Calculated properties

Formula  Symmetry  System  experiment  Method  Result
ReB  I4₁/amd  -  -  DFT-PBEsol  electronic density of states near the Fermi level (within about 0.4 eV) 0.449 states/eV per atom
Cr3Si  Pm-3n  -  band gap = 0 eV (A15, metallic, no gap)  DFT-HSE06  calculated bandgap energy 0.00 eV
ordered GaSe₀.₅S₀.₅  P6₃mc  -  -  HSE06+D3  calculated bandgap energy 2.25 eV
BaSr₂TeSeS  P1  superlattice with a 2 + 2 repeat  -  MACE-MPA-0+D3(BJ) (machine-learned potential)  heat of formation -2.02 eV/atom
Fe₃Si  Pm3̄n  -  Fe3Si (D0_3 (AlFe3 type), Fm-3m): magnetic anisotropy constant = 0.0108 MJ/m³ (0 K); Fe3Si (Fm-3m): ordered moment = 2.4 μB (for Fe)  DFT-PBEsol  electronic density of states near the Fermi level (within about 0.4 eV) 0.830 states/eV per atom; spin polarization around the Fermi energy 2.18 %; maximum atom-resolved spin moment 2.026 μ_B; E_MAE (easy axis > 0) 0.000 meV atom⁻¹; magnetocrystalline anisotropy energy density (positive for an easy axis) 0.000 MJ/m³; M_orb for the most magnetic atomic species 0.041 μ_B
TaNbCSe2  -  sheet, two layers, turned 180°, Se over C  -  r²SCAN+D3(BJ)  calculated bandgap energy 0.00 eV
Mg₂Cd₂CoCu₃  P4/mmm  superlattice with a 2 + 2 repeat  -  DFT (LDA)  calculated bandgap energy 0.00 eV
ZrTaC₂  R3̄m  superlattice with a 2 + 2 repeat  -  DFT-PBEsol  bulk elastic modulus 288 GPa